ErV2Al20 (Fd-3m): calculated and measured properties

Volume. Calculations give 16.15 Å³/atom with r2SCAN. In the lab it is 16.63 Å³/atom (diffraction).